First-principles data

crystal	symmetry	case	experimental value	method	mean atomic volume [Å3/atom]
tetragonal Al2 Ni2 Ta1 V1	P-4m2, tetragonal	-	-	DFT (PBEsol)	14.9
tetragonal SrC2	I4/mmm	-2.4% biaxial strain in the (110) plane	unstrained SrC2 (I4/mmm): volume 19.09 Å³/atom (diffraction)	r2SCAN meta-GGA	18.4